With HSE06, we obtain for Bi2Hf24Zr11Ge11O96 [P1] a calculated band gap of 2.46 eV.

With HSE06, we obtain for LaDy$_{5}$Al$_{6}$O$_{18}$ [Pmc2$_{1}$, No. 26] (remark: 4f levels left out) a calculated band gap of 6.71 eV.

With r2SCAN+rVV10, we obtain for KLi$_{2}$AgP$_{2}$O$_{7}$ [C222$_{1}$, No. 20] a calculated band gap of 3.67 eV.

Calculations on Sr$_{4}$H$_{2}$O$_{3}$ [R$\bar{3}$m, No. 166] with G0W0 with spin-orbit coupling yield a calculated band gap of 4.17 eV.

Calculations on RhPdCu2ZnAl3 [P4/nmm] with HSE06 yield a calculated band gap of 0.00 eV.

Calculations on B$_{4}$As$_{4}$S$_{7}$ [P$\bar{1}$, No. 2] with r2SCAN+rVV10 yield a calculated band gap of 2.09 eV.

With HSEsol, we obtain for MgAl$_{2}$P$_{2}$S [Pmn2$_{1}$, No. 31] a calculated band gap of 2.48 eV.

Experiment gives Al4SiC4 (P63mc) a band gap of 2.5 eV (hexagonal wurtzite-type Al4SiC4, phase modulated spectroscopic ellipsometry). With HSE06, we obtain for Al$_{4}$SiC$_{4}$ [P6$_{3}$mc, No. 186] a calculated band gap of 1.07 eV.

In the lab, SnO2 (rutile, P42/mnm) shows a band gap of 3.7 eV (0 K). Calculations on pyrite-type SnO$_{2}$ with DD-RSH-CAM with spin-orbit coupling yield a calculated band gap of 3.42 eV.

In the lab, MgF2 (P42/mnm) shows a band gap of 12.2 eV. With HSE06, we obtain for α-PbO2-type MgF$_{2}$ a calculated band gap of 9.66 eV.

Calculations on Ba$_{3}$TaAs$_{3}$Se [R3m, No. 160] with HSE06 yield a calculated band gap of 1.19 eV.

With HSE06, we obtain for Li48MoO22N [Pm] a calculated band gap of 2.67 eV.